First-principles data

Pb$_4$S$_3$Se$_2$Sn [I4/mmm]; LAK (remark: doubtful: it includes the strain energy of another functional's geometry); formation energy from the elements -0.65 eV atom⁻¹
MoCo3Si4 [R3], -1.5% biaxial strain in the (10-10) plane; DFT (r2SCAN); c lattice constant 7.898 Å; density 6.915 g/cm³; mean nearest-neighbour distance 2.298 Å; shortest Mo–neighbor distance in the first coordination shell 2.392 Å; distance from molybdenum to the furthest atom in its first coordination sphere 2.819 Å; strain component in the direction normal to (10$\bar{1}$0) 1.268 %
CoFe$_8$Ni$_3$ [P2/m]; HSEsol; calculated bandgap energy 0.00 eV
ilmenite O$_3$SnZn; MACE-MPA-0 (machine-learned potential); formation energy from the elements -1.67 eV atom⁻¹
Al$_2$N$_5$Sc$_2$Y [C2/m]; PET-OMat-S (machine-learned potential); cell volume per atom 11.0 A^3/atom
AlGa$_2$NiPd$_2$Ti$_3$ [Amm2]; BEEF-vdW; DOS near E$_F$ (about ±0.2 eV) 0.699 states/eV per atom
Mn2IrCo3Ga2 [P-4m2]; DFT-PBEsol; net spin moment 1.02 μB per atom
In4TeSeS2 [P1], Cm order with 30% unlike pairs; HSE06+D3; lattice parameter a 4.027 Å; unit-cell edge length b 6.961 Å; c lattice constant 8.924 Å; density 5.017 g/cm³; mean nearest-neighbour distance 2.608 Å
Co$_7$Nb$_6$ mu phase; PET-OMat-S (machine-learned potential); cell volume per atom 13.8 A^3/atom
Sr2AgAuBi2 [P-4m2]; v2-sregTM; calculated bandgap energy 0.00 eV
Mg$_2$S$_3$TeZn$_2$ [R3m]; DFT (r2SCAN); density 3.582 g/cm³; mean nearest-neighbour distance 2.413 Å; lattice parameter a 4.020 Å; c lattice constant 40.06 Å; average nearest-neighbor distance at the 4-coordinate Mg site 2.570 Å
C$_{10}$H$_6$O$_2$ [P$\bar{1}$], at 0.5 GPa; r²SCAN+D3(BJ); cell volume per atom 9.4 A^3/atom
C$_5$H$_4$Br$_2$OS$_2$ [C2/c]; rVV10 (remark: without LO-TO splitting); maximum zone-center phonon frequency (no LO-TO splitting) 3113 cm^-1
Hf3V2C3N2 [I4/mmm]; DFT-PBEsol; density 10.89 g/cm³; mean nearest-neighbour distance 2.100 Å; lattice parameter a 3.113 Å; c lattice constant 22.08 Å; average nearest-neighbor distance at the 6-coordinate V site 2.169 Å
AgLuMo$_2$O$_8$ [P$\bar{3}$m1]; DFT-PBEsol; cell volume per atom 16.1 A^3/atom
Ca$_4$N$_4$Ti [P$\bar{1}$], -3% uniaxial strain along [001], other dimensions held; hybrid DFT (HSE06); calculated bandgap energy 2.58 eV
FeGe$_2$O$_7$Tm [C2/m]; PBE+U; cell volume per atom 12.7 A^3/atom; vs lab value: FeGe2O7Tm (P21/m): volume = 12.20 Å³/atom (diffraction)
C$_4$TaW$_2$Zr [C2/m], at 4.5 GPa; MS2; DOS near E$_F$ (about ±0.2 eV) 0.229 states/eV per atom
HfZrTi2S4Se4 [C2/m]; HSE06+D3(BJ); calculated smallest direct gap 0.299 eV
AuBr$_6$Ta [R$\bar{3}$], at 2 GPa; DFT-PBEsol; cell volume per atom 25.7 A^3/atom
PbTeO3 [P21/c]; hybrid DFT (HSE06); calculated smallest direct gap 3.897 eV
Mg$_2$PbTi [P4/mmm]; DFT-PBEsol; single-crystal elastic constant C13 35.21 GPa; single-crystal elastic constant C33 117.4 GPa; single-crystal elastic constant C44 49.77 GPa; Poisson's ratio (Voigt–Reuss–Hill average) 0.230; polycrystalline longitudinal sound velocity 4.470 km/s; isotropic aggregate V$_S$ 2.648 km/s
Ga$_2$Mn$_2$Si [P$\bar{3}$m1], -3% biaxial strain in the (0001) plane, other dimensions held; MGGAC; net spin moment 0.89 μB per atom
BeAs2 [C2/c]; DFT-PBEsol (remark: doubtful: the gap is so narrow that the bands may be inverted); harmonic mean of the directional hole effective masses 0.151 m_e
AsGa$_6$NP$_4$ [P3m1]; DFT (r2SCAN); cell volume per atom 19.1 A^3/atom
C$_{10}$H$_8$As$_3$O$_6$V [C2]; r²SCAN+D3(BJ); lattice parameter a 10.07 Å; unit-cell edge length b 14.24 Å; c lattice constant 6.525 Å; density 2.299 g/cm³; mean nearest-neighbour distance 1.282 Å; β angle of the conventional unit cell 129.5 degrees
ZrInSn [Cmcm]; DFT-PBEsol; cell volume per atom 22.1 A^3/atom
O$_8$Rb$_2$Se$_2$Sn [R$\bar{3}$m]; DFT (r2SCAN); formation energy from the elements -1.28 eV atom⁻¹
Co$_3$RhTi$_4$ [P4/mmm], on the lattice of Sc4RhCo3; TASK (remark: doubtful); DOS near E$_F$ (about ±0.2 eV) 0.756 states/eV per atom; spin polarisation in the vicinity of the Fermi level 5.82 %; largest on-site spin moment 1.876 μB
GeMg$_4$N$_8$Sn$_3$ [P1]; TPSSh; calculated bandgap energy 2.17 eV
Mo4Ir2PtAg [Pmm2]; SevenNet-0 (machine-learned potential); lowest zone-center optical phonon frequency (negative if imaginary) 43.12 cm^-1
CuAuSn6 [R-3]; DFT (r2SCAN); density 8.259 g/cm³; mean nearest-neighbour distance 2.664 Å; lattice parameter a 6.576 Å; c lattice constant 15.67 Å; average nearest-neighbor distance at the 6-coordinate Cu site 2.644 Å